Computed values

When NaLaSn<sub>2</sub>O<sub>6</sub> (P4/mmm, tetragonal) is calculated with r2SCAN, the volume is 13 Å³ per atom. We ran PBE on ordered Sc<sub>0.5</sub>In<sub>0.25</sub>Al<sub>0.25</sub>N (Pmmm, orthorhombic) (+1.5% (001) biaxial strain) and found that its volume is 11 Å³ per atom. We ran SevenNet-l3i5 (machine-learned potential) on ordered MgSn<sub>0.5</sub>Si<sub>0.5</sub>N<sub>2</sub> (C2, monoclinic) (+1.2% (001) biaxial strain) and found that its volume is 13 Å³ per atom. We ran PW91 on RuCoAl2 (I4/mmm) and found that its volume is 13 Å³ per atom. We ran PBE on AuCuAl<sub>2</sub> (P-3m1, trigonal) and found that its volume is 17 Å³ per atom. We ran PBE on NdNiGa<sub>4</sub> (Cmcm, orthorhombic) and found that its volume is 18 Å³ per atom. When TlInP<sub>2</sub> (R3m, rhombohedral) (-1% (11-20) biaxial strain) is calculated with MACE-MPA-0+D3(BJ) (machine-learned potential), the volume is 26 Å³ per atom. When ordered In<sub>0.625</sub>Ga<sub>0.375</sub>P<sub>0.375</sub>Sb<sub>0.625</sub> (Pm, monoclinic) (+1.2% (100) biaxial strain) is calculated with r2SCAN, the volume is 30 Å³ per atom. When aluminum phosphate (AlPO<sub>4</sub>) (I-4, tetragonal) is calculated with LDA, the volume is 14 Å³ per atom. As measured, it has a volume of 12.94 Å³/atom (diffraction). When Cd3SeTe2 (P63mc) is calculated with LDA, the volume is 31 Å³ per atom. We ran PBE on ordered Ta<sub>0.5</sub>Nb<sub>0.5</sub>As<sub>0.5</sub>P<sub>0.5</sub> (Imm2, orthorhombic) (pressurized to 10 GPa) and found that its volume is 16 Å³ per atom. When high quartz (silica) (pressurized to 4 GPa) is calculated with BKS (force field), the volume is 14 Å³ per atom. Experiment gives SiO2 (P6222) at ambient pressure a volume of 13.23 Å³/atom (diffraction). We ran LDA on palladium (Pd) and found that its volume is 14 Å³ per atom. When Pd (Fm-3m) is measured, the volume is 14.75 Å³/atom (diffraction). We ran PBE on Nb<sub>2</sub>MnCoSb<sub>2</sub> (R3m, rhombohedral) (uniaxially strained by +3% along [11-20]) and found that its volume is 18 Å³ per atom. When Ta<sub>3</sub>Si<sub>5</sub> (P4/mmm, tetragonal) is calculated with PBEsol, the volume is 15 Å³ per atom. When Cs4HfSnCl12 (R-3m) (-3% biaxial strain in the (10-10) plane) is calculated with PET-OMat-S (machine-learned potential), the volume is 33 Å³ per atom. We ran CHGNet 0.3.0 (machine-learned potential) on Ti<sub>3</sub>VO<sub>8</sub> (Immm, orthorhombic) (uniaxially strained by -1% along [010]) and found that its volume is 11 Å³ per atom. We ran PBE on Cu2Zn3O5 (R3m) and found that its volume is 12 Å³ per atom. We ran r2SCAN+rVV10 on 1T-platinum ditelluride and found that its volume is 25 Å³ per atom. In the lab, it shows a volume of 24.43 Å³/atom (diffraction). When Bi<sub>3</sub>SbSe<sub>3</sub>Te<sub>3</sub> (Cm, monoclinic) (+3% (001) biaxial strain) is calculated with r2SCAN, the volume is 34 Å³ per atom. When ordered In<sub>0.5</sub>Ga<sub>0.25</sub>Al<sub>0.25</sub>P (P3m1, trigonal) is calculated with MACE-MPA-0 (machine-learned potential), the volume is 24 Å³ per atom. We ran PBEsol on Ca<sub>3</sub>BN<sub>3</sub> (P4/mmm, tetragonal) (uniaxially strained by +0.75% along [100]) and found that its volume is 14 Å³ per atom. Measurements on unstrained Ca3BN3 (P4/mmm) find a volume of 14.78 Å³/atom (diffraction). When zirconium silicate (ZrSiO<sub>4</sub>) (Pmn2<sub>1</sub>, orthorhombic) is calculated with MACE-MPA-0 (machine-learned potential), the volume is 11 Å³ per atom. In the lab, ZrSiO4 (I41/amd) shows a volume of 10.93 Å³/atom (diffraction). When SnGe (P63/mmc) is calculated with r2SCAN, the volume is 24 Å³ per atom. When MgAgAs-type ErAuSn is calculated with PBEsol, the volume is 25 Å³ per atom. Measurements on it find a volume of 24.02 Å³/atom (diffraction). We ran PET-OMat-S (machine-learned potential) on TaMoCo6 (P4/mmm) (at 7.5 GPa) and found that its volume is 11 Å³ per atom. When Ba3Mn4Bi8 (P-1) is calculated with PBE, the volume is 32 Å³ per atom. We ran PBE on ZrVSi<sub>2</sub> (R-3m, rhombohedral) and found that its volume is 17 Å³ per atom. When NbO2 (I41/a) (-0.75% biaxial strain in the (001) plane) is calculated with PBEsol, the volume is 11 Å³ per atom. When ordered SnS<sub>0.5</sub>Te<sub>0.5</sub> (C2/m, monoclinic) is calculated with PBE, the volume is 30 Å³ per atom. We ran PET-MAD-S 1.6 (machine-learned potential) on Ni<sub>5</sub>Ge<sub>3</sub> (C2/c, monoclinic) (-1% (100) biaxial strain) and found that its volume is 12 Å³ per atom. When CaZn2P2 (P-3m1) (-2% biaxial strain in the (0001) plane) is calculated with PBEsol, the volume is 18 Å³ per atom. As measured, unstrained CaZn2P2 (P-3m1) has a volume of 19.31 Å³/atom (diffraction).